DFT results

crystal & symmetry & theory & atomic volume [A^3/atom] & experiment \\
\hline
Al3YN4 & Cm & r²SCANh & 12.2 & - \\
beta-GaS & - & HSE06+D3 & 20.9 & volume 21.57 Å³/atom (diffraction) \\
Ca3N & P63/mcm & r²SCAN+rVV10 & 29.1 & - \\
FeSi-type RuSi & - & r²SCAN & 13.0 & - \\
Hf3GeC & Cmcm & r²SCAN & 16.7 & - \\
Ir2Ra4O9 & P-3m1 & r²SCAN & 16.8 & - \\
ScMn2Pd9 & P4/mmm & r²SCAN & 15.1 & - \\
GaIrBa2 & R3m & r²SCAN+rVV10 & 36.2 & - \\
SrGeN & R-3m & r²SCAN+rVV10 & 20.6 & - \\
Ag2HgGeSe2S2 & C2 & r²SCAN+rVV10 & 24.0 & - \\
Sn2PtNiCe2 & Pmc21 & r²SCAN & 22.6 & - \\
Cr2SnSeO8 & Cmmm & r²SCAN+U & 10.3 & - \\
Ta3N & P6322 & r²SCAN & 14.7 & - \\
AlZnAsS & Pca21 & r²SCANh & 21.1 & - \\
YBiO4 & P2/c & r²SCANh & 13.0 & - \\
Mg2ZrO4 & P4122 & r²SCAN & 11.8 & - \\